DFT results

We ran r2SCAN-L on O7 Sr3 Ti2 [No. 44] (lattice fixed to that of Ca$_{3}$Ti$_{2}$O$_{7}$) and found that its m$_{e}$* is 0.62 m0.
We ran PET-OMAD-S (machine-learned potential) on Ag1 Al1 Si1 Te4 [No. 82] (remark: without LO-TO splitting) and found that its ω$_{max}$(Γ) is 362 cm^-1.
We ran DFT-HSE06 on Cu4 Hg1 Se6 Sn2 Te2 Zn1 [No. 8] (-3% strain applied along the [010] axis) and found that its calculated E$_{gap}$ is 0.38 eV.
When Al4 Pt1 Ru3 [No. 166] (+0.75% (0001) biaxial strain) is calculated with DFT-PBEsol, the calculated E$_{gap}$ is 0.00 eV.
When C$_{10}$H$_{10}$Cl$_{6}$IN$_{2}$P [No. 12] is calculated with HSE06+D3(BJ), the calculated E$_{gap}$ is 3.35 eV.
We ran HSE06+D3(BJ) on W2NbS2Se2Te2 [P3m1] and found that its DOS near E$_{F}$ (about ±0.2 eV) is 0.322 states/eV per atom.
When potassium pentaselenide [No. 12] (at 1 GPa) is calculated with PBE0, the calculated minimum vertical band gap is 2.546 eV.
We ran HSE06+BSE on potassium peroxide [No. 64] (+1.5% strain applied along the [100] axis) and found that its binding energy E$_{b}$ of the lowest-energy direct exciton is 2.567 eV and its lowest bright exciton energy is 3.130 eV.
When FePd2Ni [P2/m] (at 8 GPa) is calculated with revTPSS, the magnetic moment is 1.10 Bohr magnetons per atom.
When Fe5Co4Ni [P4/m] is calculated with MEAM (force field) (remark: without LO-TO splitting), the ω$_{max}$(Γ) is 298 cm^-1.
We ran DFT-HSE06 on Al1 Hf1 Pd6 [No. 38] and found that its calculated E$_{gap}$ is 0.00 eV.
We ran DFT-HSE06 on N3 Ta1 W2 [No. 155] (lattice fixed to that of TaV$_{2}$N$_{3}$) and found that its compression modulus is 634 GPa.
We ran M06-2X on Cr1 I6 Li1 Rb2 [No. 164] (-1.5% (0001) biaxial strain) and found that its magnetic moment is 0.30 Bohr magnetons per atom.
We ran DFT-r2SCAN on In3Ga2As3Sb2 [Imm2] (+1.5% uniaxial strain along [010]) and found that its volume is 28.9 Å³/atom.
We ran DFT-r2SCAN on Sb1 Se3 Te1 [No. 11] (at 4.5 GPa) and found that its reflectance (589 nm) is 53.47 %, its 589 nm refractive index is 4.546, its k (589 nm) is 2.885, its 193 nm refractive index is 0.963 and its k (193 nm) is 1.765.
When Bi1 Co2 Mg1 O6 [No. 146] (at 4 GPa) is calculated with TM, the calculated E$_{gap}$ is 0.00 eV.
When Co1 Rh1 Sc1 Si2 [No. 22] is calculated with SevenNet-0 (machine-learned potential), the compression modulus is 160 GPa.
We ran DFT-r2SCAN on As3 Ga4 P1 [No. 38] and found that its transverse elastic wave velocity in the polycrystal is 3.154 km s⁻¹ and its Debye temperature derived from elastic moduli is 370.8 K.
When Al1 Lu1 Se4 Zn1 [No. 82] (at 4 GPa) is calculated with HSE06+BSE, the median photon energy of the optical transitions is 4.936 eV.
We ran DFT (LDA) on C4 Hf1 O1 Zr7 [No. 160] and found that its DOS near E$_{F}$ (about ±0.4 eV) is 0.406 states/eV per atom.
We ran MGGAC on a sheet of Mo2S2SeTe (+1.6% biaxial strain in its plane) (remark: doubtful) and found that its conduction band minimum below the vacuum level is 4.86 eV.
We ran DFT (LDA) on Cl2 F3 Ge1 I1 [No. 64] (remark: doubtful: it relaxed to a cell whose proportions differ from the given one's by over 8%) and found that its formation energy per atom is -1.56 eV/atom.
When Co1 Ga1 U1 [No. 189] (+2.4% (0001) biaxial strain) is calculated with DFT-PBEsol, the magnetic moment is 0.37 Bohr magnetons per atom. In the lab, unstrained Co1 Ga1 U1 (P-62m) shows a saturation moment per atom of 0.2167 μB (spontaneous magnetization).
We ran PET-MAD-S 1.6 (machine-learned potential) on AgBi2F8 [C2/m] (at 10 GPa) and found that its volume is 11.8 Å³/atom.
We ran rVV10 on Pd2TeSeO6 [Cm] and found that its m$_{e}$* is 1.02 m0.
When Se6 Sn1 Ti1 Zr1 [No. 149] is calculated with LDA+U, the calculated E$_{gap}$ is 0.00 eV.
We ran DFT-PBEsol on Au2 Ba4 C1 N1 Rh2 [No. 139] and found that its DOS near E$_{F}$ (about ±0.2 eV) is 0.325 states/eV per atom, its Hill-averaged shear modulus G$_{H}$ is 27.89 GPa, its modulus of elasticity (Hill average) is 73.15 GPa, its elastic constant C$_{11}$ is 82.15 GPa, its elastic constant C$_{12}$ is 48.87 GPa and its elastic constant C$_{13}$ is 26.58 GPa.
When Al2 In2 P3 Sb1 [No. 8] is calculated with DFT-HSE06, the volume is 24.8 Å³/atom.
We ran DFT-PBEsol on CoSn [C2/m] and found that its volume is 15.9 Å³/atom.
When Co1 Ir7 Zn4 [No. 5] is calculated with DFT-r2SCAN, the magnetic moment is 0.21 Bohr magnetons per atom.
We ran DFT-PBEsol on Co1 Ni3 Pt3 [No. 44] (lattice fixed to that of CoAu$_{3}$Ni$_{3}$) and found that its magnetic moment is 0.72 Bohr magnetons per atom.
We ran DFT-r2SCAN on H2 O5 V2 [No. 12] (+2.4% (001) biaxial strain) and found that its volume is 9.8 Å³/atom.